Simulation summary

We ran HSE06@PBE on AlBN2 in R3m, No. 160 (+1.6% biaxial strain in the (0001) plane, other dimensions held) and found that its calculated direct band gap is 5.376 eV.

When GaBPSb in P3m1, No. 156 (-4.5% uniaxial strain along [0001]) is calculated with HSE06@PBE, the calculated direct band gap is 1.131 eV.

Measurements on unstrained In0.75Ga0.25As (alloy, F-43m) find a band gap of 0.57 eV (13 K, photoluminescence). When ordered In0.75Ga0.25As in P-4m2, No. 115 (on the lattice of In3GaP4) is calculated with SCAN, the calculated direct band gap is 0.627 eV.

We ran GW (G0W0 from LDA) on B3 beryllium monosulfide and found that its calculated direct band gap is 7.288 eV.